[GGA-PBEsol] AlIn4P4Sb in I-4m2, No. 119: elastic constant C33 = 87.71 GPa, elastic constant C44 = 37.47 GPa, Poisson's ratio (Hill average) = 0.297, Vickers hardness (empirical estimate) = 4.550 GPa, longitudinal speed of sound in a polycrystal = 4.714 km/s, transverse speed of sound in a polycrystal = 2.534 km/s
[r2SCAN meta-GGA] Zn3AuSr2 in Fmmm, No. 69, neutral interstitial strontium, periodic cell with 36 atoms: largest shift of a host atom = 1.462 Å
[PET-MAD-S 1.6 (machine-learned potential)] InAgSr6 in C2/m, No. 12, neutral indium-on-strontium antisite (13-fold site), 32-atom supercell, referenced to the pure elements: formation energy = 0.19 eV
[MACE-MPA-0 (machine-learned potential)] Ga8Ag3CuV2Zr2 in Fmm2, No. 42: shear modulus (Hill average) = 41.10 GPa, Young's modulus (Hill average) = 108.0 GPa, highest zone-centre vibration of the computed cell = 213.5 cm⁻¹, energy of mixing from ZrVCu2Ga4 and ZrVAg2Ga4 in the P4mm structure = 9.453 meV/atom, Poisson's ratio (Hill average) = 0.314, longitudinal speed of sound in a polycrystal = 4.476 km/s
[r2SCANh] M-type TaYO4: theoretical widest gap near the Fermi level = 5.543 eV, theoretical gap between filled and empty levels = 5.543 eV [experiment: optical gap = 5.0 eV (single crystal, absorption edge from Tauc plots of polarized transmittance)]
[GGA-PBEsol] ZrHf5N5 in C2/m, No. 12: density of states within about 0.4 eV of the Fermi level = 0.356 states/eV per atom
[r2SCAN0] Ta2CuO6 in Imm2, No. 44, niobium incorporated on the tantalum sublattice, substituted fraction x = 1/8: theoretical widest gap near the Fermi level = 4.647 eV, theoretical gap between filled and empty levels = 4.647 eV, net spin moment of the cell = 4 μB, largest spin moment on one atom = 0.800 μB [experiment: undoped Ta2CuO6 (phase not stated): band gap = 2.4 eV]
[DFT-LDA] 1T-TiSe2, hafnium incorporated on the titanium sublattice, x_Hf = 25%: density of states within about 0.4 eV of the Fermi level = 0.344 states/eV per atom
[r2SCAN meta-GGA] L12 InAg3, germanium incorporated on the silver sublattice, substituted fraction x = 1/24: density of states within about 0.4 eV of the Fermi level = 0.295 states/eV per atom
[PET-OMat-S (machine-learned potential)] Ni12Pd2Ge7 in P-6, No. 174, neutral germanium monovacancy (site 3 of 3), 42-atom supercell, referenced to the pure elements: formation energy = 2.25 eV
[PET-OMat-S (machine-learned potential)] Al3IrTa2 in P6_3/mmc, No. 194: formation energy = -0.56 eV/atom
[PET-OMat-S (machine-learned potential)] NiNb4As in P4/mcc, No. 124, titanium incorporated on the niobium sublattice, substituted fraction x = 1/16: substitution energy = -0.35 eV